Simulation summary

* tetragonal ordered BeSn₀.₅Si₀.₅P₂ in I4̄, #82, +3% biaxial strain in the (001) plane: MACE-MPA-0 (machine-learned potential) strain energy 11.53 meV atom⁻¹, average in-plane normal stress (+ tensile, − compressive) 3.242 GPa
* Ba2CaWO6 in C2/m: r²SCAN-L theoretical energy gap 3.02 eV [experiment: Ba2CaWO6 (I4/m): band gap 3.6 eV (powder, diffuse reflectance)]
* tetragonal Hg₄LaCd in P4/mmm, #123, on the lattice of Mg4LaCd: LDA (VWN) mean density of states in a window of roughly ±0.2 eV centred on EF 0.497 states/eV per atom
* rhombohedral Pb₂Zn₃S₃Te₂ in R3m, #160: HSE (remark: doubtful) theoretical energy gap 0.39 eV
* MoSi2-type Ti₂Pd in I4/mmm, #139, -4.5% biaxial strain in the (100) plane, other dimensions held: HSE mean density of states in a window of roughly ±0.2 eV centred on EF 0.437 states/eV per atom, mean Fermi velocity ⟨vF⟩ 5.907 10⁵ m/s, strain energy 80.04 meV atom⁻¹, average in-plane normal stress (+ tensile, − compressive) -19.71 GPa
* monoclinic Lu₄N₂S₂Se in C2/m, #12: GGA-PBEsol volume 19.7 Å^3/atom
* orthorhombic La₂ZnIn in Pmm2, #25: GGA-PBEsol mean density of states in a window of roughly ±0.2 eV centred on EF 0.850 states/eV per atom, mean Fermi velocity ⟨vF⟩ 2.630 10⁵ m/s, polycrystalline shear modulus in the Voigt-Reuss-Hill approximation 20.94 GPa, VRH-averaged elastic modulus E 53.29 GPa, direction-averaged Drude plasma frequency 2.846 eV, ⟨ρλ⟩ (orientational average) 18.70 10⁻¹⁶ Ω m²
* tetragonal ordered Zr₂.₅Ti₀.₅Si₂ in P4/m, #83: GGA-PBEsol mean density of states in a window of roughly ±0.2 eV centred on EF 0.849 states/eV per atom, polycrystalline shear modulus in the Voigt-Reuss-Hill approximation 95.76 GPa, VRH-averaged elastic modulus E 235.2 GPa, C11 283.1 GPa, C12 66.45 GPa, C13 99.90 GPa